Calculated properties

We ran DFT-r2SCAN on tetragonal RbCuF4 (#123) and found that its total magnetic moment per atom is 0.00 μB/atom. When hexagonal FeCoB (#180) is calculated with DFT-r2SCAN, the density is 7.87 g/cm^3, the decomposition energy ΔE_d (compound minus competing phases) is 39 meV atom⁻¹, the cohesive energy per atom is 5.41 eV/atom and the D(E_F) is 0.45 per eV per atom. In the lab, UPS (P4/nmm) shows a saturation moment per atom of 0.3433 μB (single crystal, 20 K, vibrating-sample magnetometry). We ran DFT-PBE on tetragonal UPS (#107) and found that its total magnetic moment per atom is 0.74 μB/atom. We ran r2SCAN+rVV10 on orthorhombic BaBiO2I (#63) and found that its density is 6.76 g/cm^3, its decomposition energy ΔE_d (compound minus competing phases) is -82 meV atom⁻¹ and its cohesive energy per atom is 4.45 eV/atom.